Simulation summary

Within r2SCAN, monoclinic hafnium zirconium titanium oxide (HfZr2TiO8) (Cm) is found to have a hole conductivity effective mass (directional harmonic mean) of 3.403 m₀.

orthorhombic ordered Ge0.5Si0.5O2 (Pmma) was studied in HSE06, where its theoretical minimum vertical band gap equals 5.826 eV.

Within MACE-MPA-0 (machine-learned potential), B2 MgLa is found to have a cell volume per atom of 31.2 Å3/atom. Experiment gives MgLa (Pm-3m) a volume of 31.29 Å³/atom (diffraction).

Within PBEsol, Au7Zn (P2/m) (-0.75% uniaxial strain along [010]) is found to have a unit-cell parameter a of 4.943 Å, a unit-cell parameter b of 2.898 Å, a unit cell dimension c of 9.470 Å, a density of 18.01 g/cm³, an average nearest-neighbor distance of 2.803 Å and a minimum distance from Zn to its nearest neighbors of 2.742 Å.

cubic copper aluminum chromium sulfide (CuAlCr4S8) (F-43m) (-1% (111) biaxial strain) was studied in PBEsol, where its unit-cell parameter a equals 9.780 Å, its density equals 3.942 g/cm³, its average nearest-neighbor distance equals 2.280 Å, its minimum distance from Al to its nearest neighbors equals 2.262 Å, its longest center-to-vertex distance in the Al coordination polyhedron equals 2.272 Å and its out-of-plane strain normal to (111) equals 0.841 %. Experiment gives unstrained CuAlCr4S8 (cubic breathing pyrochlore (A-site ordered spinel), F-43m) a = 9.903 Å (25 K, powder XRD).

Within PBE, low-temperature argyrodite Ag8SnSe6 is found to have a unit-cell parameter a of 8.100 Å, a unit-cell parameter b of 7.929 Å, a unit cell dimension c of 11.23 Å, a density of 6.699 g/cm³, an average nearest-neighbor distance of 2.606 Å and a minimum distance from Ag to its nearest neighbors of 2.559 Å. Experimentally, it has a = 7.917, b = 7.822, c = 11.045 Å (on the paper's own axes) and a density of 7.01 g/cm³ (298 K, directly measured density).

Within r2SCAN, tetragonal Ba-Pd-Bi compound BaPd2Bi2 (P4/mmm) is found to have an electronic density of states near the Fermi level (within about 0.2 eV) of 0.454 states/eV per atom.

Within LDA, trigonal ordered Mg0.5Zn0.5O (P3m1) is found to have a total-energy difference E − E_P4/mmm of 21.91 meV atom⁻¹.